crystal; space group; case; measured; functional; result
ordered In0.5Ga0.5S; P-6m2; -; -; PBE+D3(BJ); "unit cell dimension a 3.734 Å; unit cell dimension c 15.71 Å"
cementite-type Pd3P; -; -; a = 5.971, b = 7.445, c = 5.166 Å (diffraction, on the paper's own axes), density 10.275 g/cm³ (x-ray); DFT (PBEsol); "unit cell dimension a 6.021 Å; b-axis lattice constant 7.383 Å; unit cell dimension c 5.133 Å; ρ_calc 10.20 g/cm^3; average nearest-neighbor distance 2.315 Å; minimum interatomic distance 2.304 Å"
In2GaAlP4; R3m; -; -; DFT (PBE); "unit cell dimension a 4.051 Å; unit cell dimension c 39.78 Å"
ordered GaP0.2As0.4Sb0.4; Cm; -; -; DFT (PBEsol); "unit cell dimension a 7.109 Å; b-axis lattice constant 4.104 Å; unit cell dimension c 16.93 Å"
PtSiCSn; R3m; As_Sn (3-fold site), 12.5% As; -; rev-vdW-DF2; "unit cell dimension a 3.263 Å; unit cell dimension c 41.80 Å; average bond length at the dopant site (3 nearest neighbors) 1.963 Å; change in cell volume per atom -2.048 %"
NaInTe2; I4/mcm; -; a = 8.33, c = 7.27 Å (diffraction); DFT (r2SCAN); "unit cell dimension a 8.369 Å; unit cell dimension c 7.251 Å; ρ_calc 5.140 g/cm^3; average nearest-neighbor distance 3.010 Å; average distance from Na to its 10 nearest neighbors 3.572 Å"
NaCrSe2; R-3m; Pt_Cr, 14.3% Pt; -; DFT (PBEsol); "unit cell dimension a 3.730 Å; unit cell dimension c 20.25 Å; average bond length at the dopant site (6 nearest neighbors) 2.544 Å; change in cell volume per atom 0.841 %"
C15 ScAl2; Fd-3m; -; a = 7.58 Å (powder XRD); DFT (r2SCAN); unit cell dimension a 7.556 Å
LaSi2NbO8; I-4m2; Ga_Si (site 2 of 2), 1 in 8; -; DFT (r2SCAN); "unit cell dimension a 6.866 Å; unit cell dimension c 6.095 Å; average bond length at the dopant site (4 nearest neighbors) 1.862 Å; change in cell volume per atom 0.963 %"
ordered InP0.8As0.2; Cm; -; -; DFT (PBE); "unit cell dimension a 7.355 Å; b-axis lattice constant 4.246 Å; unit cell dimension c 17.50 Å"
AlTlS2; P6_3/mmc; Mn_Al, 1 in 8; -; DFT (r2SCAN); "unit cell dimension a 3.579 Å; unit cell dimension c 14.98 Å; average bond length at the dopant site (6 nearest neighbors) 2.473 Å; change in cell volume per atom 0.279 %"
cubic BaSnO3; -; Rb_Ba, 1 in 7; -; DFT (PBEsol); "unit cell dimension a 4.137 Å; average bond length at the dopant site (12 nearest neighbors) 2.997 Å; change in cell volume per atom 0.176 %"
BiRuO3; R3c; -; -; DFT (r2SCAN); "unit cell dimension a 5.749 Å; unit cell dimension c 12.72 Å"
GaAl2; P-3m1; Ge_Ga, 1 in 9; -; DFT (PBEsol); "unit cell dimension a 2.869 Å; average bond length at the dopant site (12 nearest neighbors) 2.879 Å; change in cell volume per atom 0.196 %"
MnCo3O4; C2/m; N substituting for O (4-fold site), 1 in 12; -; DFT (PBEsol); "unit cell dimension a 5.666 Å; b-axis lattice constant 8.490 Å; unit cell dimension c 2.999 Å; average bond length at the dopant site (4 nearest neighbors) 1.886 Å; change in cell volume per atom -4.942 %"
InPdAu3Sn3; Pm; -; -; DFT (PBEsol); "unit cell dimension a 5.436 Å; b-axis lattice constant 4.321 Å; unit cell dimension c 14.67 Å; conventional unit-cell parameter β 91.85 degrees"
In3Al3AsSb5; Pm; -; -; DFT (PBEsol); "unit cell dimension a 7.644 Å; b-axis lattice constant 4.445 Å; unit cell dimension c 10.84 Å"
Na3CaYSe4; P-43m; Ti_Y, 1 in 4; -; DFT (r2SCAN); "unit cell dimension a 6.465 Å; average bond length at the dopant site (4 nearest neighbors) 2.552 Å; change in cell volume per atom -2.329 %"
ScAlN2; C2/m; -; -; DFT (PBE); "unit cell dimension a 10.12 Å; b-axis lattice constant 3.048 Å; unit cell dimension c 5.317 Å; ρ_calc 4.106 g/cm^3; average nearest-neighbor distance 2.107 Å; conventional unit-cell parameter β 99.47 degrees"
ordered Hf0.25Zr0.75N; Imm2; Cl_N (next to 2 Hf and 4 Zr), 6.25% Cl; -; DFT (r2SCAN); "unit cell dimension a 3.198 Å; b-axis lattice constant 11.11 Å; unit cell dimension c 5.541 Å; average bond length at the dopant site (6 nearest neighbors) 2.479 Å; change in cell volume per atom 2.963 %"
ordered Sn0.5Ge2Si0.5N4; C2/m; -; -; DFT (PBEsol); "unit cell dimension a 10.13 Å; b-axis lattice constant 5.840 Å; unit cell dimension c 5.895 Å"
Ga3AlP4; Pmm2; Si substituting for Ga (site 2 of 2), 1 in 12; -; DFT (PBEsol); "unit cell dimension a 3.832 Å; b-axis lattice constant 7.668 Å; unit cell dimension c 5.444 Å; average bond length at the dopant site (4 nearest neighbors) 2.276 Å; change in cell volume per atom -0.888 %"
Sc4Y3N7; C2/m; Ca_Sc (site 2 of 2), 12.5% Ca; -; DFT (r2SCAN); "unit cell dimension a 11.03 Å; b-axis lattice constant 3.341 Å; unit cell dimension c 9.973 Å; average bond length at the dopant site (6 nearest neighbors) 2.437 Å; change in cell volume per atom 1.861 %"
TaWS4; P-6m2; P_S (next to 3 Ta), under +1% of biaxial strain in the (0001) plane, 6.25% P; -; PBE+D3(BJ); "unit cell dimension a 3.260 Å; unit cell dimension c 11.98 Å; average bond length at the dopant site (3 nearest neighbors) 2.455 Å; change in cell volume per atom -0.184 %"